Calculated properties

CHGNet 0.3.0 (machine-learned potential) predicts that the (100) surface plane of UNi$_{2}$P$_{2}$ [I4/mmm, tetragonal] (3.7 Å thick film) has a γ$_{surf}$ of 1.08 J/m^2.
PBEsol gives the (100) surface plane of YRhAu$_{2}$ [I$\bar{4}$m2, tetragonal] (10.4 Å thick film) a DOS within ~0.2 eV of E$_{F}$ of 0.500 states/eV per atom.
PBEsol predicts that the (110) surface of Co2CuAl2 [I4/mmm] (6.0 Å film) has a net magnetic moment μ of 0.46 Bohr magnetons per atom.
PBEsol+SOC predicts that Co$_{3}$Ru$_{3}$Ge$_{2}$Si [P$\bar{6}$2m, hexagonal] has a DOS within ~0.4 eV of E$_{F}$ of 1.154 states/eV per atom, a maximum site-projected spin moment of 1.442 μB and a maximum absolute local orbital moment of 0.094 μB.
r2SCAN predicts that the (010) surface plane of LaPdCuSn$_{2}$ [P2$_{1}$/m, monoclinic] (11.1 Å thick film) has a γ$_{surf}$ of 1.05 J/m^2.
HSE06 predicts that the (010) surface plane of Pb$_{3}$SeTe$_{2}$ [Pmmn, orthorhombic] (9.5 Å thick film) has a theoretical band-gap energy of 1.23 eV.
HSE06 gives the (11$\bar{2}$0) surface plane of CdInSbS [R3m, rhombohedral] (8.8 Å thick film) a theoretical minimum direct band gap of 1.828 eV.
HSE06 gives the (001) surface of GeO2 [C2/m] (6.0 Å film) a mean nearest-neighbour (NN) spacing of 1.827 angstrom, a film thickness measured between the outermost atomic centers of 6.304 angstrom and a minimum distance between any two atoms of 1.797 angstrom.
HSEsol+SOC gives the (010) surface of Pb2Cd2S3Te [Cm] (4.1 Å film) (remark: doubtful: the cells may differ in a second way, such as a distortion that only some of them made, so their differences needn't come from the stated change) a theoretical minimum direct band gap of 2.714 eV.
HSE06 predicts that ScNi3PtAu [R3m] has a heat of formation of -0.47 eV per atom.
HSE06 gives the (110) surface of IrPtNi3Al5 [P4mm] (6.2 Å film) (remark: doubtful) a DOS within ~0.2 eV of E$_{F}$ of 0.295 states/eV per atom.
HSE03 predicts that O$_{i}^{0}$ in Nb$_{2}$Rh$_{3}$Ni$_{3}$ [Pmmm, orthorhombic] (32-atom host supercell) has a DOS within ~0.4 eV of E$_{F}$ of 0.425 states/eV per atom.
GW (G₀W₀@r2SCAN) gives the (11-20) surface of Ge2SeTe [R3m] (4.1 Å film) a theoretical band-gap energy of 1.93 eV.
PBE0 gives V substituting for Ta in Sr2YTaO6 [P21/c] (1 in 4) a theoretical largest energy gap near the Fermi level of 4.357 eV and a theoretical highest occupied to lowest unoccupied eigenvalue gap of 4.357 eV. Experiment gives undoped Sr2YTaO6 (P21/c) an optical gap of 4.7 eV (at room temperature, from the onset of optical absorption).
HSE06 predicts that the (010) surface plane of SnPtO$_{4}$ [Cmmm, orthorhombic] (9.9 Å thick film) has a theoretical minimum direct band gap of 0.586 eV.
HSE06 gives LiNaPb$_{2}$BrCl$_{5}$ [P1, triclinic] a ΔH$_{mix}$ relative to LiNaPb$_{2}$Cl$_{6}$ (R3) and LiNaPb$_{2}$Br$_{6}$ (R3) of 0.186 meV/atom.
DD-r2SCANH gives Cd$_{Ta}$ in orthorhombic LaTaO$_{4}$ (1 in every 4 substituted) (remark: doubtful) a theoretical largest energy gap near the Fermi level of 2.593 eV.
r2SCAN gives Li$_{2}$HfTiRh$_{2}$Pb$_{2}$ [P$\bar{4}$m2, tetragonal] an average volume per atom of 16.6 Å^3/atom.
rVV10 gives As substituting for Se (site 2 of 2) in MoSeTe [Imm2] (1 in 8) a ΔE$_{sub}$ of 1.22 eV.
AM05 predicts that V$_{Sb}^{0}$ (4-fold site) in Ca$_{2}$Pd$_{4}$ZnSb$_{3}$ [P$\bar{4}$m2, tetragonal] (30-atom supercell, referenced to the pure elements) (remark: doubtful: it includes the strain energy of another functional's geometry) has a defect formation enthalpy ΔH$_{f}$ of 1.77 eV.
r2SCAN-L predicts that CdHg6SeS6 [Imm2] (remark: doubtful: it includes the strain energy of another functional's geometry) has a heat of formation of -0.24 eV per atom.
r2SCAN predicts that the (100) surface of CdHg4S2Se3 [Imm2] (6.4 Å film) has an EA of 4.54 eV.
r2SCAN+rVV10 predicts that Bi$_{Rh}$ in L12 VRh$_{3}$ (1 in every 24 substituted) (remark: doubtful: the average over energy may be far from the value at the Fermi level itself, and can even change the other way) has a DOS within ~0.4 eV of E$_{F}$ of 0.748 states/eV per atom.
MACE-MPA-0 (machine-learned potential) predicts that a neutral Sr vacancy in SrPO3F [P21/c] (24-atom cell, from the pure elements) has a defect formation enthalpy ΔH$_{f}$ of 10.15 eV.